PBEsol predicts that cubic AlVO4 (F-43m) has a magnetic moment of 0.00 μ_B/atom. r2SCAN gives orthorhombic Cs2RbCaF5 (Pmm2) a density of 4.03 g/cc, a decomposition energy (negative if stable) of 22 meV/atom and an atomization energy per atom of 4.29 eV per atom. r2SCAN gives monoclinic LiVBeH5 (C2/c) a formation energy of -0.24 eV per atom. r2SCAN+U+rVV10 gives alpha-quartz GeO2 an average volume per atom of 13.2 Å3/atom. Measurements on GeO2 (P3121) find a volume of 13.53 Å³/atom (diffraction). r2SCAN+rVV10 gives trigonal TiCl3 (P-31c) a magnetic moment of 0.25 μ_B/atom. r2SCAN predicts that trigonal ZrAl4C4 (P-3m1) has a formation energy of -0.39 eV per atom. r2SCAN predicts that orthorhombic MoReB (311) (Fmmm) has a surface formation energy of 2.90 J/m^2. vdW-DF-cx gives tetragonal BiOBr a density of 8.13 g/cc and a decomposition energy (negative if stable) of -98 meV/atom. As measured, BiOBr (P4/nmm) has a density of 8.082 g/cm³ (tetragonal, E0_1 type).